r²SCAN gives rhombohedral B$_{4}$C a polycrystalline shear modulus G of 189 GPa, an isotropic Young's modulus of 446 GPa, a ν (polycrystalline) of 0.182, a C$_{11}$ of 523 GPa, a C$_{12}$ of 112 GPa and a C$_{13}$ of 71.9 GPa. Experiment gives it a shear modulus of 186 GPa (300 K), a Young's modulus of 440 GPa and a Poisson's ratio of 0.17 (ceramic, hot pressed). B3LYP predicts that 211 MAX phase AlCTa$_{2}$ has a polycrystalline shear modulus G of 107 GPa, an isotropic Young's modulus of 270 GPa, a ν (polycrystalline) of 0.263, a C$_{11}$ of 296 GPa, a C$_{12}$ of 137 GPa and a C$_{13}$ of 126 GPa. In experiments on it, the shear modulus is 121 GPa (polycrystal, experiment), the Young's modulus is 292 GPa (polycrystal, experiment) and the Poisson's ratio is 0.2 (211 MAX phase). B3LYP gives L12 Rh$_{3}$Zr a polycrystalline shear modulus G of 115 GPa, an isotropic Young's modulus of 292 GPa, a ν (polycrystalline) of 0.269, a C$_{11}$ of 331 GPa, a C$_{12}$ of 152 GPa and a C$_{13}$ of 152 GPa. BLYP predicts that helvine (Be$_{3}$Mn$_{4}$O$_{12}$SSi$_{3}$) has a polycrystalline shear modulus G of 46.9 GPa, an isotropic Young's modulus of 123 GPa, a ν (polycrystalline) of 0.308, a C$_{11}$ of 157 GPa, a C$_{12}$ of 81.2 GPa and a C$_{13}$ of 81.2 GPa. revPBE+D3 predicts that rock-salt PbSe [Fm-3m] has a polycrystalline shear modulus G of 29.9 GPa, an isotropic Young's modulus of 75.2 GPa, a ν (polycrystalline) of 0.259, a C$_{11}$ of 142 GPa, a C$_{12}$ of 7.0 GPa and a C$_{13}$ of 7.0 GPa. Measurements on PbSe (Fm-3m) find a shear modulus of 25.4 GPa, a Young's modulus of 66.9 GPa (clausthalite), a Poisson's ratio of 0.291 (isotropic average of measured elastic constants), a C11 of 123.7 GPa (300 K) and a C12 of 19 GPa (300 K). r²SCANh gives hcp Ru [P6$_{3}$/mmc, No. 194] a polycrystalline shear modulus G of 226 GPa, an isotropic Young's modulus of 561 GPa, a ν (polycrystalline) of 0.240, a C$_{11}$ of 654 GPa, a C$_{12}$ of 206 GPa and a C$_{13}$ of 197 GPa. In experiments on Ru (P63/mmc), the shear modulus is 173 GPa (hcp, 298 K, annealed), the Young's modulus is 432 GPa (hcp), the Poisson's ratio is 0.25 (hcp), the C11 is 563 GPa (hcp, 300 K), the C12 is 187.3 GPa (hcp, single crystal, 173 K) and the C13 is 168.2 GPa (hcp, single crystal, 298 K). revTPSS gives alunite (Al$_{3}$H$_{6}$KO$_{14}$S$_{2}$) a polycrystalline shear modulus G of 45.9 GPa, an isotropic Young's modulus of 107 GPa, a ν (polycrystalline) of 0.166, a C$_{11}$ of 172 GPa, a C$_{12}$ of 41.5 GPa and a C$_{13}$ of 17.5 GPa. optB86b-vdW gives 211 MAX phase AlCNb$_{2}$ a polycrystalline shear modulus G of 117 GPa, an isotropic Young's modulus of 289 GPa, a ν (polycrystalline) of 0.233, a C$_{11}$ of 320 GPa, a C$_{12}$ of 97.1 GPa and a C$_{13}$ of 123 GPa. When it is measured, the shear modulus is 117 GPa (polycrystal, ultrasonic speeds of sound), the Young's modulus is 286 GPa and the Poisson's ratio is 0.21 (polycrystal, ultrasonic speeds of sound). revPBE+D3 gives rhodochrosite (MnCO3) [R-3c] (remark: D3 may have made this false) a polycrystalline shear modulus G of 43.5 GPa, an isotropic Young's modulus of 114 GPa, a ν (polycrystalline) of 0.309, a C$_{11}$ of 198 GPa, a C$_{12}$ of 84.5 GPa and a C$_{13}$ of 65.1 GPa. Experiment gives MnCO3 (R-3c) a C11 of 224 GPa (Brillouin scattering), a C12 of 93 GPa (Brillouin scattering) and a C13 of 76 GPa (Brillouin scattering). r²SCAN predicts that rock-salt CTa has a polycrystalline shear modulus G of 232 GPa, an isotropic Young's modulus of 567 GPa, a ν (polycrystalline) of 0.223, a C$_{11}$ of 753 GPa, a C$_{12}$ of 135 GPa and a C$_{13}$ of 135 GPa. In the lab, it shows a shear modulus of 220 GPa (B1, 300 K), a Young's modulus of 487 GPa (nanoindentation), a Poisson's ratio of 0.24 (face centered cubic), a C11 of 595 GPa (B1, single crystal, ultrasonics) and a C12 of 150 GPa (B1, single crystal, neutron data). r²SCAN gives CGeTi$_{2}$ MAX phase [P6$_{3}$/mmc, No. 194] a polycrystalline shear modulus G of 114 GPa, an isotropic Young's modulus of 279 GPa, a ν (polycrystalline) of 0.221, a C$_{11}$ of 305 GPa, a C$_{12}$ of 82.6 GPa and a C$_{13}$ of 102 GPa. HSE06 predicts that wurtzite-derived BeN$_{2}$Si has a polycrystalline shear modulus G of 188 GPa, an isotropic Young's modulus of 446 GPa, a ν (polycrystalline) of 0.190, a C$_{11}$ of 530 GPa, a C$_{12}$ of 129 GPa and a C$_{13}$ of 84.7 GPa. GGA-PBEsol gives B1 LaS a polycrystalline shear modulus G of 42.4 GPa, an isotropic Young's modulus of 110 GPa, a ν (polycrystalline) of 0.297, a C$_{11}$ of 220 GPa, a C$_{12}$ of 25.5 GPa and a C$_{13}$ of 25.5 GPa. revPBE+D3 predicts that ClOTi [Pmmn, No. 59] has a polycrystalline shear modulus G of 38.5 GPa, an isotropic Young's modulus of 91.3 GPa, a ν (polycrystalline) of 0.187, a C$_{11}$ of 155 GPa, a C$_{12}$ of 9.8 GPa and a C$_{13}$ of 21.0 GPa. r²SCANh predicts that tephroite (Mn$_{2}$O$_{4}$Si) has a polycrystalline shear modulus G of 53.8 GPa, an isotropic Young's modulus of 142 GPa, a ν (polycrystalline) of 0.321, a C$_{11}$ of 168 GPa, a C$_{12}$ of 95.3 GPa and a C$_{13}$ of 89.1 GPa. Experiment gives it a shear modulus of 53.1 GPa (single crystal, 295 K, Brillouin spectroscopy) and a Poisson's ratio of 0.32 (single crystal, 295 K, Brillouin spectroscopy). optB88-vdW predicts that CuAl2-type NiZr$_{2}$ has a polycrystalline shear modulus G of 19.2 GPa, an isotropic Young's modulus of 54.9 GPa, a ν (polycrystalline) of 0.426, a C$_{11}$ of 166 GPa, a C$_{12}$ of 126 GPa and a C$_{13}$ of 93.3 GPa. When it is measured, the C11 is 154.77 GPa (single crystal, 293 K), the C12 is 128.2 GPa (single crystal, 293 K) and the C13 is 85.7 GPa (single crystal, 293 K). When NiZr2 (I4/mcm) is measured, the Young's modulus is 76.82 GPa (polycrystal, film, nanoindentation).